With PBEsol, we obtain for Ta2Zr2C3 (C2/m, monoclinic) (+1.5% [001]/[010] shear strain) a calculated band gap of 0.00 eV. With GW (G₀W₀@PBE), we obtain for MgTiO3 (magnesium metatitanate) (P4mm, tetragonal) a calculated band gap of 4.57 eV. In the lab, MgTiO3 (R-3) shows a band gap of 3.7 eV (298 K). Calculations on Ru4Ag2CuNi5 (Cm) (Cm order with 22% unlike pairs) with PBEsol yield a calculated band gap of 0.00 eV. With rigid-ion Morse (force field), we obtain for Mg2BaSi2O7 (C2/c, monoclinic) (+1% strain applied along the [100] axis) an energy relative to the unstrained cell of 0.269 meV/atom and a uniaxial stress, positive in tension of 0.646 GPa. With PBEsol, we obtain for As2Ir2O7 (Fd-3m, cubic) a formation energy of -0.91 eV per atom. With RPA@PBEsol, we obtain for Ti3Pt (Pm-3m) (remark: doubtful: it includes the strain energy of another functional's geometry) a formation energy of -0.49 eV per atom. Calculations on FeZn13 (C2/m) (+2.4% biaxial strain in the (001) plane) with LDA yield a density of states within about 0.4 eV of the Fermi level of 0.290 states/eV per atom. With r²SCAN, we obtain for Mg3HfTi2Ni6 (Cmmm) a density of states within about 0.4 eV of the Fermi level of 0.666 states/eV per atom. With HSE06, we obtain for BiScO4 (Cmmm, orthorhombic) ((010) in-plane biaxial strain of +1%) a volume of 13.0 Å³ per atom. With HSE06+D3, we obtain for CSe2 (Cmce) (at 0.5 GPa) a lattice constant a of 6.702 Å, a lattice constant b of 5.799 Å, a lattice constant c of 9.239 Å, a density of 3.144 g/cm³, a mean distance to the nearest neighbour of 1.687 Å and a shortest distance from C to another atom of 1.687 Å. With PET-OMat-S (machine-learned potential), we obtain for L10 PtFe (P4/mmm) (+0.8% biaxial strain in the (001) plane) (remark: not the ground state) an energy relative to the unstrained cell of 1.976 meV/atom and a mean in-plane stress, positive in tension of 2.949 GPa. With MACE-MPA-0 (machine-learned potential), we obtain for Ca2Nb2O7 (C2/m) (+1% biaxial strain in the (001) plane) an energy relative to the unstrained cell of 0.944 meV/atom and a mean in-plane stress, positive in tension of 0.894 GPa. Calculations on Au4PdCa5 (P4/mmm, tetragonal) with PBEsol yield a bulk modulus of 57 GPa. With BEEF-vdW, we obtain for Ti4Co2CuIn4 (P2/m) a volume of 17.6 Å³ per atom. With N12, we obtain for Co3AlY2 (R-3m, rhombohedral) a density of states within about 0.2 eV of the Fermi level of 0.852 states/eV per atom. With PET-OMat-S (machine-learned potential), we obtain for Si3Bi4 (P-43m, cubic) a lowest optical phonon at the zone centre (negative if imaginary) of 45.00 cm⁻¹. With LDA, we obtain for BeCu2PbS4 (I-42m) a density of states within about 0.2 eV of the Fermi level of 0.362 states/eV per atom. With HSE06, we obtain for Ni2Pt2Co3Mn (P-4m2, tetragonal) (at 4 GPa) a density of states within about 0.2 eV of the Fermi level of 0.346 states/eV per atom, a spin polarisation near the Fermi level of -35.29 % and a largest spin moment on one atom of 3.945 μB. With PBEsol, we obtain for ScCuBe2Te4 (I-42m, tetragonal) a volume of 25.6 Å³ per atom. Calculations on SnGeSeTe (R-3m) (R-3m order with 12% unlike pairs) with r²SCAN yield a formation energy of -0.18 eV per atom. Calculations on PbCO3 (lead carbonate) (Pmmn, orthorhombic) (at 2 GPa) with TASK (remark: doubtful) yield a hole mass (harmonic mean over directions) of 2.710 m_e. With SevenNet-0 (machine-learned potential), we obtain for Au8Pt3 (C2/m, monoclinic) a formation energy of 0.03 eV per atom. With MS-PBEl, we obtain for LaCuO3 (Pm-3m) a volume of 11.5 Å³ per atom. Measurements on LaCuO3 (P4/mmm) find a volume of 11.59 Å³/atom (diffraction). Calculations on D022 Ni3Cr with LDA yield a formation energy of -0.03 eV per atom. Calculations on Pb3Sn2Si3 (Amm2, orthorhombic) ((001) in-plane biaxial strain of -0.75%) with HSE06 (remark: doubtful: the k-mesh, or the interpolation on it, may be too coarse) yield a density of states within about 0.2 eV of the Fermi level of 0.086 states/eV per atom. Calculations on Y8Te3 (R-3m) (at 4 GPa) with r²SCAN yield a lattice constant a of 3.858 Å, a lattice constant c of 76.83 Å, a density of 5.502 g/cm³, a mean distance to the nearest neighbour of 3.180 Å, a shortest distance from Y to its first shell of neighbours of 2.988 Å and a longest distance from Y to its first shell of neighbours of 3.858 Å. Calculations on Ni2Rh3Mo5 (Cm, monoclinic) (at 10 GPa) with r²SCAN yield a lattice constant a of 9.936 Å, a lattice constant b of 2.656 Å, a lattice constant c of 10.25 Å, a density of 11.15 g/cm³, a mean distance to the nearest neighbour of 2.577 Å and a mean distance from the Rh site to its 12 nearest neighbours of 2.672 Å. With PBEsol, we obtain for Cd3HgTe4 (Fmm2) (-0.75% uniaxial strain along [110]) (remark: doubtful: it relaxed to a cell whose proportions differ from the given one's by over 8%) a volume of 34.2 Å³ per atom. With rev-vdW-DF2, we obtain for TiZrSrBaO6 (F-43m, cubic) (+4.5% strain applied along the [001] axis) an energy relative to the unstrained cell of 19.73 meV/atom and a uniaxial stress, positive in tension of 9.654 GPa. Calculations on wurtzite-stannite copper cadmium germanium sulfide (Pmn21, orthorhombic) (+0.8% strain applied along the [001] axis) with PET-OMAD-S (machine-learned potential) yield a volume of 19.4 Å³ per atom. As measured, unstrained Cu2CdGeS4 (Pmn21) has a volume of 19.85 Å³/atom (diffraction). With HSE06, we obtain for Ni2Cu3 (Immm) (+1% biaxial strain in the (100) plane) (remark: doubtful) a spin polarisation near the Fermi level of -22.76 %, an energy relative to the unstrained cell of 1.592 meV/atom and a mean in-plane stress, positive in tension of 1.940 GPa. Calculations on MgFePdPt (Pmmm) with TM yield a magnetic moment of 0.88 μB per atom.